When a (010)-oriented surface of AlIn2PAs2 [No. 8] (4.2 Å thick layer) is calculated with PBE0@PBE, the computed smallest direct gap is 3.192 eV.

We ran PBEsol on a neutral Si vacancy (VSi) in Ge2SiN4 [No. 9] (supercell size: 28 atoms, reference: pure elements) and found that its defect formation energy is 10.40 eV.

We ran PBEsol on a (11-20)-oriented surface of SnCSi6 [No. 160] (7.5 Å thick layer) and found that its density of states within about 0.2 eV of the Fermi level is 0.211 states/eV per atom.

We ran r2SCAN on Ti2CuS4 [No. 141] (remark: doubtful) and found that its density of states within about 0.4 eV of the Fermi level is 0.443 states/eV per atom.

When a (110)-oriented surface of cubic BN (9.0 Å thick layer) is calculated with PBE, the mean distance to the nearest neighbour is 1.527 Å, the distance between the film's outermost nuclei is 7.686 Å and the shortest distance between two atoms is 1.460 Å.

When a neutral Na vacancy (VNa) in PbMgNa2 [No. 194] (supercell size: 32 atoms, reference: pure elements) is calculated with PBE, the defect formation energy is 0.57 eV.

When ScAlO3 [C2/m] is calculated with PBEsol (remark: doubtful: it includes the strain energy of another functional's geometry), the energy of formation is -3.29 eV/atom.

We ran PBE on a Si-for-N substitution (SiN) (next to 4 In and 2 Sc) in InSc2N3 [No. 139] (1 in every 15 substituted) and found that its lattice constant a is 3.283 Å, its lattice constant c is 14.22 Å, its mean distance from the doped site to its 6 nearest neighbours is 2.520 Å and its change in volume per atom is 5.848 %.

We ran SCAN on the (010) surface of Ta2O5 [Cmmm] (6.5 Å film) (remark: doubtful: it includes the strain energy of another functional's geometry) and found that its surface energy is 0.84 J/m2.

We ran PBEsol on a (110)-oriented surface of B1 PbS (6.4 Å thick layer) and found that its surface energy is 0.68 J/m2.

When a (11-20)-oriented surface of Pb2GaHg2Pt [No. 166] (7.1 Å thick layer) is calculated with r2SCAN (remark: doubtful: it includes the strain energy of another functional's geometry), the surface energy is 0.50 J/m2.

When a (10-10)-oriented surface of PtIr [No. 166] (4.0 Å thick layer) is calculated with LDA, the work function is 5.77 eV.

When an Au-for-Pd substitution (AuPd) (site 1 of 3) in NiPd5 [No. 164] (1 in every 20 substituted) is calculated with PBE (remark: doubtful), the net spin moment of the cell is 9.531 μB.

We ran PBE0@PBE on a neutral Se vacancy (VSe) in ordered GaTe0.5Se0.5 [No. 186] (32-atom supercell) and found that its computed widest gap near the Fermi level is 1.079 eV and its computed gap between filled and empty levels is 1.079 eV. Experimentally, GaTe0.5Se0.5 (alloy, monoclinic, C2/m) has a band gap of 1.8 eV (nanostructure, photoluminescence).

When a (0001)-oriented surface of Ga2Li3 [No. 166] (18.4 Å thick layer) is calculated with PBE, the surface energy is 1.63 J/m2.

When the (11-20) surface of wurtzite MgO [P63mc] (9.9 Å film) is calculated with r2SCAN, the computed band gap is 3.76 eV. In the lab, bulk MgO (magnesia, Fm-3m) shows a band gap of 7.8 eV.

When ScLaTe [No. 129] is calculated with revPBE, the density of states within about 0.2 eV of the Fermi level is 0.905 states/eV per atom.

When a (110)-oriented surface of L10 CuNi (3.5 Å thick layer) is calculated with LDA (remark: doubtful: it includes the strain energy of another functional's geometry), the surface energy is 2.42 J/m2.

We ran LDA on a (100)-oriented film of Cu3Si (thickness ≈ 7 Å) and found that its density of states within about 0.2 eV of the Fermi level is 0.250 states/eV per atom.

We ran PBE on PdPtTi2Si2 [No. 31] and found that its lattice constant a is 3.805 Å, its lattice constant b is 6.361 Å, its lattice constant c is 7.409 Å, its density is 8.397 g/cm³, its mean distance to the nearest neighbour is 2.490 Å and its shortest distance between two atoms is 2.409 Å.

We ran PBEsol on a (11-20)-oriented surface of ordered Sc0.5In0.5N [No. 156] (7.1 Å thick layer) and found that its mean distance to the nearest neighbour is 2.055 Å, its distance between the film's outermost nuclei is 5.446 Å and its shortest distance between two atoms is 2.008 Å.

We ran vdW-DF-cx on a neutral Se vacancy (VSe) (site 2 of 3) in ordered InSe0.75S0.25 [No. 156] (supercell size: 32 atoms, reference: pure elements) (remark: doubtful: it includes the strain energy of another functional's geometry) and found that its defect formation energy is 2.20 eV.

We ran rVV10 on Ir3CoW2 [No. 166] (remark: not the ground state; doubtful: it includes the strain energy of another functional's geometry) and found that its energy of formation is 0.20 eV/atom.

When a (010)-oriented surface of SnSi2 [No. 44] (slab thickness 18.6 Å, H-passivated) is calculated with r2SCAN, the ionization energy is 4.58 eV.

When VTi5N6 [No. 12] is calculated with LDA (remark: doubtful: it includes the strain energy of another functional's geometry), the energy of formation is -2.03 eV/atom.

We ran r2SCAN+D3(BJ) on high-pressure rhombohedral KO3Cl and found that its volume is 15.6 Å³/atom. Experimentally, KO3Cl (P21/m) has a volume of 17.05 Å³/atom (diffraction).

When a 2D sheet of SbBr3 [No. 148] (layer count 3) is calculated with r2SCAN+D3(BJ), the cleavage energy is 0.16 J/m2.

When a (0001)-oriented surface of lonsdaleite Si (slab thickness 15.8 Å, H-passivated) is calculated with PBE, the electron affinity is 3.86 eV.

We ran PBE on a (11-20)-oriented surface of Mg2AsCl [No. 160] (10.9 Å thick layer) and found that its computed band gap is 0.80 eV.

When the (11-20) surface of Li5Cl3Br2 [R-3m] (5.4 Å film) is calculated with PBE, the electron affinity is 1.92 eV.

When a (11-20)-oriented surface of gamma-MoC (7.3 Å thick layer) is calculated with PBE, the density of states within about 0.2 eV of the Fermi level is 0.470 states/eV per atom.

When the (11-20) surface of Al2AsSb [R3m] (8.4 Å film) is calculated with PBEsol, the mean distance to the nearest neighbour is 2.502 Å, the distance between the film's outermost nuclei is 7.265 Å and the shortest distance between two atoms is 2.440 Å.